How well do first-principles methods describe AmP (Fm-3m)?

Lattice constant a: calculated: PBEsol 5.632 Å | lab: 5.711 Å (NaCl type); 5.711 Å (diffraction)
Volume: calculated: LDA 21.64 Å³/atom; HSE06 24.37 Å³/atom; r²SCAN 23.71 Å³/atom; rVV10 24.2 Å³/atom; MS-B86bl 22.91 Å³/atom; PBEsol+D4 21.54 Å³/atom; PBEsol 22.33 Å³/atom | lab: 23.29 Å³/atom (diffraction)